{"formula": "MoTaSe4", "case": "Bi_Ta center in a sheet, 25% Bi doping", "xc": "PBE", "DOS within ~0.4 eV of EF [states/eV per atom]": 0.398}
{"formula": "(101)-oriented Cu2BaAs2 surface", "sg": "I4/mmm", "case": "3.9 Å slab", "xc": "optB88-vdW", "remark": "doubtful: it includes the strain energy of another functional's geometry", "specific surface energy [J/m²]": 0.76}
{"formula": "NiCoSi4", "sg": "R-3m", "case": "neutral V_Co center, supercell of 24 atoms", "xc": "r2SCAN", "DOS within ~0.4 eV of EF [states/eV per atom]": 0.219}
{"formula": "BiSbIBr5", "case": "2D form", "xc": "PBEsol", "enthalpy of formation [eV/atom]": -0.80}
{"formula": "Ni2H", "sg": "R-3m", "case": "(11-20) surface, 5.1 Å film", "xc": "PBE", "specific surface energy [J/m²]": 1.99}
{"formula": "(001)-oriented GeSiO4 surface", "sg": "P21", "case": "7.0 Å slab", "xc": "PBEsol", "electron affinity χ [eV]": 5.13}
{"formula": "Ag", "case": "(10-10) film, about 7 Å thick", "xc": "PBEsol", "unit-cell parameter a [Å]": 2.853, "unit-cell edge length b [Å]": 9.442, "mean nearest-neighbour distance [Å]": 2.830, "height difference Δz between the highest and lowest atoms [Å]": 6.315}
{"formula": "LiO4Br", "case": "Cl_Br center in a sheet, 1 in every 4 substituted", "xc": "PBE", "electron affinity χ [eV]": 4.65}
{"formula": "Cd2TeSe", "sg": "Cm", "xc": "r2SCAN", "average distance d_avg from Te to the 4 nearest atoms [Å]": 2.815}
{"formula": "(010)-oriented GaIn3P4 surface", "sg": "Cm", "case": "6.1 Å slab", "xc": "r2SCAN", "electron affinity χ [eV]": 4.24}
{"formula": "ZnMn", "sg": "Pm-3m", "xc": "PBE", "remark": "not the ground state", "cell volume per atom [Å^3/atom]": 13.3, "lab value": "volume = 14.47 Å³/atom (diffraction)"}
{"formula": "BiSbTe3", "sg": "R3m", "case": "2D form, layer number N = 1", "xc": "PBE+D3", "remark": "doubtful", "electron affinity χ [eV]": 4.21}
{"formula": "WP2", "sg": "Cmc21", "case": "(010) surface, 5.6 Å film", "xc": "BLYP", "vacuum work function [eV]": 4.74}
{"formula": "Ga3AlNAs3", "sg": "Cm", "xc": "PBE", "formation energy referenced to the I-42m phases of Ga4NAs3 and Al4NAs3 [meV per atom]": -0.507}
{"formula": "MgCdTe2", "sg": "P3m1", "case": "neutral V_Mg center, 36-site supercell, all Δμ = 0 relative to the elemental phases", "xc": "PBEsol", "energy of formation [eV]": 3.74}
{"formula": "ScAlN2", "sg": "Pna21", "case": "(010) surface, 10.3 Å film", "xc": "r2SCAN", "specific surface energy [J/m²]": 1.90}
{"formula": "(010)-oriented TiGeSi surface", "sg": "Fdd2", "case": "8.5 Å slab", "xc": "LDA", "DOS within ~0.2 eV of EF [states/eV per atom]": 0.848}
{"formula": "(10-10)-oriented Ge3C surface", "sg": "P63mc", "case": "12.5 Å slab", "xc": "r²SCAN+rVV10", "vacuum work function [eV]": 4.93}
{"formula": "lithium sodium carbonate", "sg": "C2/m", "xc": "MACE-MPA-0 (machine-learned potential)", "enthalpy of formation [eV/atom]": -1.87}
{"formula": "TiNiAl4", "sg": "Amm2", "case": "neutral Al-on-Ni antisite, 36-atom cell, from the pure elements", "xc": "TPSS", "remark": "doubtful: it includes the strain energy of another functional's geometry", "energy of formation [eV]": 0.78}
{"formula": "(11-20)-oriented Zn3Cd2S3Te2 surface", "sg": "R3m", "case": "6.1 Å slab", "xc": "SevenNet-l3i5 (machine-learned potential)", "specific surface energy [J/m²]": 0.19}
{"formula": "Sb4Se3Te3", "sg": "P-1", "case": "neutral Sb_i center, 30-site supercell, all Δμ = 0 relative to the elemental phases", "xc": "PBEsol+D3(BJ)", "remark": "doubtful: it includes the strain energy of another functional's geometry", "energy of formation [eV]": 1.57}
{"formula": "NiAsSe3", "sg": "C2/m", "xc": "rev-vdW-DF2", "enthalpy of formation [eV/atom]": -0.12}
{"formula": "HfWO4", "sg": "P21/c", "case": "(001) surface, 5.1 Å film", "xc": "PBE", "electron affinity χ [eV]": 3.31}
{"formula": "(110)-oriented beta1-ZnNi surface", "case": "5.8 Å slab", "xc": "SevenNet-l3i5 (machine-learned potential)", "specific surface energy [J/m²]": 1.44}
{"formula": "(010)-oriented WSiGe surface", "sg": "Pmmn", "case": "12.0 Å slab", "xc": "PET-OMat-S (machine-learned potential)", "specific surface energy [J/m²]": 1.64}
{"formula": "Ru2TaHfO8", "sg": "C2/m", "xc": "SevenNet-0 (machine-learned potential)", "VRH shear modulus G [GPa]": 66.33, "isotropic Young's modulus in the Voigt–Reuss–Hill (VRH) scheme [GPa]": 181.1, "frequency of the highest optical mode at Γ in the computed cell [1/cm]": 694.2, "Poisson's ratio (Voigt–Reuss–Hill average)": 0.365, "isotropic aggregate VP [km/s]": 6.190, "polycrystalline shear wave velocity [km/s]": 2.850}
{"formula": "MgCdSe2", "sg": "R-3m", "case": "(11-20) surface, 7.9 Å film", "xc": "PBE", "electron affinity χ [eV]": 4.43}
{"formula": "Nb3HfC4", "sg": "R-3m", "case": "Cr_Nb center (site 2 of 2), 1 in every 12 substituted", "xc": "PBEsol", "substitution energy [eV]": 2.17}
{"formula": "Ge5SiN8", "sg": "R-3m", "case": "neutral V_Ge center (6-fold site), 28-site supercell, all Δμ = 0 relative to the elemental phases", "xc": "PBEsol", "energy of formation [eV]": 7.75}
{"formula": "CdMg", "sg": "Pmma", "case": "Hg_Cd center, 1 in every 16 substituted", "xc": "TPSS", "remark": "doubtful", "DOS within ~0.4 eV of EF [states/eV per atom]": 0.287}
{"formula": "Ge9Si", "sg": "Cm", "xc": "LAK", "calculated largest gap near EF [eV]": 0.970, "calculated gap between the highest occupied and lowest unoccupied levels [eV]": 0.970}